1. Fe₂Co₃Ni₃ (P4̄m2): PBE a 3.559 angstrom, c 6.990 angstrom, mass density 8.712 g/cc, ⟨dNN⟩ 2.486 angstrom, shortest Ni–neighbor distance in the first coordination shell 2.487 angstrom, distance from Ni to its farthest first-shell neighbor 2.517 angstrom
2. GaAlAs₂ (Ima2): PET-MAD-S 1.6 (machine-learned potential) formation enthalpy -0.53 eV atom⁻¹
3. MoSnS₄ (P6̄m2): rVV10 formation enthalpy -0.49 eV atom⁻¹
4. CuScGaC₂ (P4̄m2): SevenNet-0 (machine-learned potential) elastic stiffness constant C44 36.41 GPa, VRH Poisson's ratio 0.378
5. Ge₄Si (I4̄m2): r2SCAN (remark: without LO-TO splitting) highest Γ-point phonon frequency 404 cm-1
6. Sc₃V₃N₈ (P6̄): LDA (remark: doubtful: it includes the strain energy of another functional's geometry) formation enthalpy -1.54 eV atom⁻¹
7. CoZnO₂ (P3m1): PET-OMat-S (machine-learned potential) elastic stiffness constant C44 29.85 GPa, VRH Poisson's ratio 0.384, polycrystalline longitudinal sound velocity 5.811 km s⁻¹, isotropic aggregate VS 2.520 km s⁻¹, Debye characteristic temperature from elastic data 366.6 K
8. Mg₂Zn₃O₅ (R3m): SevenNet-0+D3(BJ) (machine-learned potential) volume 12.1 A^3/atom
9. V₆GeSi (Pm3̄): AM05 theoretical electronic band gap 0.00 eV
10. GaAl₃As₄ (Pm), under +1.5% shear between [001] and [100]: HSE06@PBE theoretical electronic band gap 1.74 eV [lab value: unstrained Ga0.25Al0.75As (alloy, F-43m): band gap = 2.0 eV (300 K, indirect, Schottky barrier photoresponse)]
11. CsAgF3 perovskite (I4/mcm), +4.5% biaxial strain in the (001) plane: r2SCAN volume 18.6 A^3/atom [lab value: unstrained CsAgF3 (I4/mcm): volume = 17.94 Å³/atom (diffraction)]
12. BaYAs (I4/mmm), -1% (110) biaxial strain: AM05 mean density of states in a window of roughly ±0.2 eV centred on EF 0.966 states/eV per atom, energy relative to the unstrained structure 2.488 meV per atom, average in-plane stress (tensile positive) -1.522 GPa
13. TiNb₂N₃ (Immm), uniaxial strain ε = +2% along [001]: MACE-MPA-0 (machine-learned potential) volume 10.5 A^3/atom
14. HgFeAl₄Se₈ (F4̄3m): LDA (remark: doubtful: it includes the strain energy of another functional's geometry) formation enthalpy -0.61 eV atom⁻¹
15. cubic BaSnO₃, +1.5% [110] uniaxial strain, lateral dimensions fixed: PET-OMat-S (machine-learned potential) lowest Γ-point phonon frequency excluding acoustic modes (imaginary reported as negative) 107.4 cm-1
16. ZrTiCo2P2 (P-4m2): PBEsol hole eff. mass (directional harmonic avg.) 1.095 m_e, shear modulus (VRH average) 98.95 GPa, isotropic Young's modulus in the Voigt–Reuss–Hill (VRH) scheme 253.0 GPa, elastic stiffness constant C11 325.9 GPa, elastic stiffness constant C12 123.0 GPa